First-principles data

When Cs2NaBiCl6 [P-3m1] is calculated with r2SCAN+rVV10, the volume is 31 Å³ per atom. In the lab, Cs2NaBiCl6 (Fm-3m) shows a volume of 31.87 Å³/atom (298 K, diffraction).
When Cu₃Ni₂La [P6/mmm] is calculated with DFT-r2SCAN, the volume is 15 Å³ per atom.